Computed values

Compound, Space group, Theory, Remark, Theoretical energy gap [eV], experiment
pyrochlore Er₂Sn₂O₇, -, HSE06, 4f levels left out, 4.5, -
Cs₂NiFe(CN)₆, Fm3̄m, HSE06, -, 5.4, -
LiPr₂(CN₂)₂F₃, C2/c, HSE06, 4f levels left out, 5.0, -
CuGeAsS, Pmn2₁, r2SCAN+rVV10, -, 0.2, -
Mg₁₆Hf₇MoO₃₂, C2/m, HSE06, -, 2.2, -
defect chalcopyrite CdGa2Te4, I-4, HSE06, -, 1.9, -
CsMoN₂, Pbcm, HSE06, -, 0.0, -
rosiaite-type CaSb₂O₆, -, DD-r2SCANH with spin-orbit coupling, -, 6.4, band gap 3.6 eV (layered structure)
Pb₇Ni₈TiI₈O₄₈, P1, HSE06, -, 2.0, -
Sb₂Se₃, P2₁/c, HSE06, -, 1.5, "Sb2Se3 (phase not stated): band gap 1.2 eV (direct, approximate value)"
LiAg₇Ga₈O₁₆, P1, r2SCANh, -, 1.7, -
ordered Mg₀.₂₅Zn₀.₇₅Se, I4̄2m, HSE06, -, 2.7, -
Er₄S₃, R3̄m, r2SCAN, 4f levels left out, 0.0, -
Ga₇Ti₈RuF₄₈, P1̄, r2SCAN+U, -, 0.6, -
Zr₅FeSb₃, P6₃/mcm, r2SCAN, -, 0.0, -
SrAg₂GeSe₄, I222, HSE06, -, 0.8, -
CdAl₄Sb₄S, I4̄, HSE06, -, 1.6, -
Zr₃AlC, Pm3̄m, r2SCAN+rVV10, -, 0.0, -
ZnGa2SnO6, R3, HSE06, -, 3.7, -
Li₂HfTeO₆, R3, HSE06, -, 5.1, band gap 3.98 eV (powder)
zinc-blende CdS, F4̄3m, evGW0, -, 2.5, band gap 2.4 eV (sphalerite)
ThSc₂Mg, P4/mmm, r2SCAN, -, 0.0, -
β-Ga2O3, C2/m, G0W0 with spin-orbit coupling, -, 4.9, band gap 4.9 eV (monoclinic)
CuHg₂InS₄, Pmn2₁, HSE06, -, 0.7, -